Calculated properties

Formula	Space group	Case	Theory	Remark	Result	experiment
La3AgSnS7	P63	P substituting for S (site 2 of 3), 1 in 14	r²SCAN+D3(BJ)	-	total magnetization of the cell 1 Bohr magnetons; maximum spin magnetic moment on a single atom 0.440 Bohr magnetons	-
LiTaIrAl	F-43m, no. 216	(110) surface, thickness t = 6.5 Å	r²SCAN	-	surface energy per unit area 2.44 J/m2	-
platinum disulfide	Fd-3m, no. 227	(001) surface, thickness t = 5.0 Å	LDA	-	vacuum work function 5.87 eV	-
pyrochlore lanthanum stannate	-	point defect Ba_La, substituted fraction x = 1/8	r²SCAN	doubtful: the moment doesn't fit the electron count, so bands are partly filled on this k-mesh	computed maximum bandgap in the neighbourhood of the Fermi energy 3.439 eV; computed occupied-unoccupied gap 0.000 eV	undoped La2Sn2O7 (pyrochlore, Fd-3m): band gap 4.5 eV
MnGeTe3	R-3, no. 148	atomically thin sheet, 2-layer stack	PBEsol+DMFT	-	largest persistent d-electron local moment in the paramagnet 4.007 Bohr magnetons; largest unscreened (instantaneous) d-shell local moment 4.100 Bohr magnetons	-
SnGe3Te4	Amm2	-	HSE06	-	density of states within about 0.4 eV of the Fermi energy 0.179 states/eV per atom	-
Hf3Si	I-4, no. 82	(110) surface, thickness t = 7.6 Å	HSE06	-	vacuum work function 3.38 eV	-
Fe5CoPt4	Pmmm, no. 47	-	EAM (force field)	-	Voigt–Reuss–Hill shear modulus 48.73 GPa; VRH Young's modulus 134.8 GPa; Poisson's ratio (Voigt–Reuss–Hill average) 0.384; longitudinal wave velocity of the polycrystalline aggregate 4.169 km s⁻¹; polycrystalline shear wave velocity 1.811 km s⁻¹; θ_D from the mean sound velocity 262.4 K	-
Hg2InSe	C2/m	(010) surface, 10.2 Å film	HSE06	-	E_vac − E_VBM 4.60 eV	-
Fe3Ir	Pmmn, no. 59	(100) surface, thickness t = 4.0 Å	optB88-vdW	-	density of states within about 0.2 eV of the Fermi energy 1.717 states/eV per atom; spin polarization near the Fermi level -13.87 %; maximum spin magnetic moment on a single atom 2.539 Bohr magnetons	-
In2AlGa3Te5Se	Cm, no. 8	-	r²SCAN+D3(BJ)	-	formation enthalpy -0.46 eV per atom	-
Ti6Co5Cu	Immm	-	GGA-PBEsol	-	lowest zone-center optical phonon frequency (negative if imaginary) 60.15 cm^-1	-
YBiO4	C2/c, no. 15	-	GGA-PBEsol	-	polycrystalline shear wave velocity 2.769 km s⁻¹; θ_D from the mean sound velocity 391.7 K	-
Mg6Pt5Au	P2/m, no. 10	-	rVV10	-	density of states within about 0.4 eV of the Fermi energy 0.243 states/eV per atom	-
scheelite zirconium germanate	-	point defect Si_O, x_Si = 12.5%	LAK	-	computed maximum bandgap in the neighbourhood of the Fermi energy 2.599 eV; computed occupied-unoccupied gap 2.599 eV	-
Rh5Sn7	I4mm, no. 107	-	rev-vdW-DF2	-	density of states within about 0.4 eV of the Fermi energy 0.441 states/eV per atom	-
Ni5Al2Ge	C2/m, no. 12	point defect Zn_Al, substituted fraction x = 1/8	LDA	doubtful: it includes the strain energy of another functional's geometry	substitutional energy 0.64 eV	-
MgTiPd	P4/nmm, no. 129	point defect Ta_Ti, substituted fraction x = 1/8	HSE06	-	substitutional energy 0.20 eV	-
LuSc3Ge4	Cm, no. 8	-	SOGGA	-	density of states within about 0.4 eV of the Fermi energy 0.487 states/eV per atom; mixing enthalpy with respect to Cmcm ScGe and Cmcm LuGe 7.190 meV/atom	-
Ti2TaCu6	P6/mmm, no. 191	-	GGA-PBEsol	-	density of states within about 0.4 eV of the Fermi energy 0.538 states/eV per atom	-
B11 TiAg	-	point defect Na_Ti, substituted fraction x = 1/16	HSE06	-	density of states within about 0.4 eV of the Fermi energy 0.366 states/eV per atom	-
Al4TiGeO10	Amm2, no. 38	neutral point defect Ti_Al (site 2 of 2), 48-atom host supercell	DD-r²SCANH	doubtful	computed maximum bandgap in the neighbourhood of the Fermi energy 3.248 eV	-
La3Ir	-	thin (100)-oriented layer, approximately 11 Å thick, with Ce on the outermost La sites	GGA-PBEsol	-	average nearest-neighbor distance 2.781 Å; thickness t measured between outermost atomic centres 9.818 Å; substituent–host nearest-neighbor distance in the film 2.527 Å	-
lithium cyanide	Pnma, no. 62	-	GGA-PBEsol	-	cell volume per atom 17.4 Å³/atom	volume 17.69 Å³/atom (diffraction)